B2 CuPd (space group Pm-3m), +1% biaxial strain in the (001) plane by AM05 → volume per atom 13 Å3/atom [experiment: unstrained CuPd (Pm-3m): volume = 13.34 Å³/atom (diffraction)]
LaBi2O4Cl (space group P4/mmm) by PET-OMat-S (machine-learned potential) → volume per atom 18 Å3/atom